Simulation summary

La2YIn3S6 in C2/m, +2.25% biaxial strain in the (010) plane, other dimensions held by PBEsol => theoretical smallest direct gap 1.524 eV
LaAlSiO in P63mc, at 2.5 GPa by mTASK => theoretical smallest direct gap 1.751 eV
B2NSb, sheet by HSE06 => theoretical smallest direct gap 0.901 eV
PbHg2S3 in Cc by r²SCAN0 => theoretical smallest direct gap 2.977 eV, median energy of the optical transitions 5.977 eV
ZrGe4SiN8 in I-4 by PBEsol => theoretical smallest direct gap 1.886 eV
2H-SnS2 in P-3m1, +3.6% shear strain between [1-100] and [11-20] by HSE06+D3 => theoretical smallest direct gap 2.787 eV, hole mass (harmonic mean over directions) 0.554 m_e, energy relative to the unstrained cell 4.639 meV/atom, shear stress 1.759 GPa; vs experiment: unstrained SnS2 (P-3m1): smallest direct gap = 2.88 eV (optical measurement)
RbAgC2N2 in R-3m by RS-DDH => theoretical smallest direct gap 7.154 eV, median energy of the optical transitions 12.80 eV
La2BiSbO4Te2 in Amm2 by HSE12 => theoretical smallest direct gap 2.003 eV
GaSeTe in P1 by HISS => theoretical smallest direct gap 1.921 eV, hole mass (harmonic mean over directions) 0.406 m_e
R-Nb2O5 in C2/m by vdW-DF3-opt1 => theoretical smallest direct gap 2.853 eV; vs experiment: Nb2O5 (orthorhombic, Pbam): band gap = 3.5 eV
PbZnSSe in R3m, at 1 GPa by HSE06 => theoretical smallest direct gap 1.636 eV
VCoSi in R-3m by optB86b-vdW => theoretical smallest direct gap 0.192 eV
PbZn3Se3Te in Imm2, on the lattice of CdZn3Se3Te by GW (G0W0 from r²SCAN) => theoretical smallest direct gap 1.624 eV
OsP4 in C2221 by HSE12 => theoretical smallest direct gap 2.100 eV, hole mass (harmonic mean over directions) 0.382 m_e; vs experiment: OsP4 (h, triclinic, P-1): band gap = 0.6 eV (powder, 450 to 500 K, thermal gap, twice the resistivity activation energy, resistivity vs temperature)
BaSe in P63/mmc by HSE06 => theoretical smallest direct gap 2.828 eV; vs experiment: BaSe (phase not stated): smallest direct gap = 3.66 eV (2 K, at X)
K2GeI4 in I4/mmm by HSE06 => theoretical smallest direct gap 1.117 eV